First-principles data

Q: What does HSE06@PBE give for In5S5Cl (P21/m) (+1.5% biaxial strain in the (001) plane)?
A: The calculated energy band gap is 1.84 eV.

Task: estimate the B3LYP result for tetragonal lead(II) titanate.
Answer: calculated energy band gap 3.59 eV

Q: What does r2SCAN give for WMo2C3 (P-6m2) (at 3 GPa)?
A: The calculated energy band gap is 0.00 eV.

Task: estimate the PBEsol result for CdZn₃O₄ (P3m1) (remark: doubtful: the gap is so narrow that the bands may be crossed or inverted).
Answer: calculated energy band gap 0.09 eV
Experimentally, CdZn3O4 (alloy, P63mc) has a band gap of 2.46 eV (film, near-band-edge luminescence).

Task: estimate the PBEsol result for MgSO (R3m) (-0.8% equibiaxial strain in (0001)).
Answer: calculated energy band gap 0.00 eV

Q: What does r2SCAN+rVV10 give for NaSb₂NbO₆ (P4mm) (under 1 GPa)?
A: The calculated energy band gap is 0.85 eV.

Q: What does PBEsol give for Ta₂O₄Se (C2/m) (under 6 GPa)?
A: The calculated energy band gap is 0.00 eV.

Task: estimate the r2SCAN result for BaSrTi2O6 (Amm2).
Answer: calculated energy band gap 2.50 eV
Experimentally, Ba0.5Sr0.5TiO3 (alloy, Pm-3m) has an optical gap of 3.96 eV (film).

Q: What does PBEsol give for CaIn (I4/mmm)?
A: The calculated energy band gap is 0.00 eV.

Task: estimate the PW91 result for NbZrN₂ (P6̄m2).
Answer: calculated energy band gap 0.00 eV

Q: What does LDA give for Co₃Cu₄ (R3̄m) (+3% equibiaxial strain in (0001))?
A: The calculated energy band gap is 0.00 eV.

Task: estimate the GW (G₀W₀@PBE) result for KTaO3 (Pm-3m) (-1.5% uniaxial strain along [111]).
Answer: calculated energy band gap 3.29 eV
In the lab, unstrained KTaO3 (perovskite, cubic, Pm-3m) shows a band gap of 3.65 eV (77 K, second of two analyses, Faraday effect).

Q: What does HSE06 give for CaHgGeSe₃ (P6̄)?
A: The calculated energy band gap is 1.17 eV.

Q: What does PBE+D3+SOC give for zinc blende aluminium antimonide?
A: The calculated energy band gap is 1.10 eV.
When it is measured, the band gap is 1.62 eV (300 K).

Task: estimate the HSE06@PBE result for a freestanding sheet of GeAsSe (uniaxial strain of -1% in the sheet plane, transverse to the shortest primitive vector).
Answer: calculated energy band gap 2.57 eV

Q: What does PBE give for WMo (Cmme) (+0.8% equibiaxial strain in (001))?
A: The calculated energy band gap is 0.00 eV.

Task: estimate the GW (G₀W₀@LDA) result for zinc-blende GaAs (F-43m).
Answer: calculated energy band gap 0.98 eV
When it is measured, the band gap is 1.42 eV (cubic, direct).

Task: estimate the LDA result for Na₂Pt (P6₃/mmc) (+0.5% equibiaxial strain in (101̄0)).
Answer: calculated energy band gap 0.00 eV

Task: estimate the SCAN result for Lu₂TaNbO₈ (P2).
Answer: calculated energy band gap 3.95 eV

Task: estimate the PBE result for Si₆Ge₃CSn₂ (Cm) (-1.5% equibiaxial strain in (001)).
Answer: calculated energy band gap 0.00 eV

Q: What does HSE06+D3(BJ) give for a freestanding sheet of Bi₃SbSe₆?
A: The calculated energy band gap is 1.25 eV.

Q: What does r2SCAN give for FeCr2Se4 (C2/m) (+3% biaxial strain in the (010) plane, other dimensions held)?
A: The calculated energy band gap is 0.00 eV.

Task: estimate the PBE result for rock salt yttrium monoselenide (Fm3̄m) (under 0.5 GPa).
Answer: calculated energy band gap 0.00 eV
In the lab, YSe (Fm-3m) at ambient pressure shows a band gap of 0 eV (a metal, no gap).

Task: estimate the HSEsol result for KNa2Cl3 (Immm) (+3% uniaxial strain along [100], other dimensions held).
Answer: calculated energy band gap 6.17 eV

Q: What does GFN1-xTB (tight binding) give for GeSi15 (Amm2)?
A: The calculated energy band gap is 0.45 eV.

Q: What does GW (G₀W₀@PBE) give for WMoS4 (P-6m2) (at 1 GPa)?
A: The calculated energy band gap is 1.12 eV.
When WMoS4 (alloy, P63/mmc) at ambient pressure is measured, the band gap is 1.4 eV (photoluminescence at ambient conditions).

Task: estimate the HSE06 result for ScZnAlC₂ (P4̄m2).
Answer: calculated energy band gap 1.46 eV

Task: estimate the RPBE result for LaFeO₃ (lanthanum iron oxide) (Pm3̄m).
Answer: calculated energy band gap 0.00 eV

Task: estimate the PBE result for Sc₂InAl₂N₅ (C2/m) (+1% equibiaxial strain in (010)).
Answer: calculated energy band gap 1.77 eV

Task: estimate the BLYP result for LiAgB₂Si₂ (P3̄m1) (under 1.5 GPa).
Answer: calculated energy band gap 0.00 eV

Task: estimate the HSE06@PBE result for KBaZrNbO₆ (F4̄3m) (+1.6% (001) biaxial strain, out-of-plane dimension fixed).
Answer: calculated energy band gap 4.12 eV

Task: estimate the PBEsol result for a sheet of Sn2TeS2Se.
Answer: calculated energy band gap 0.00 eV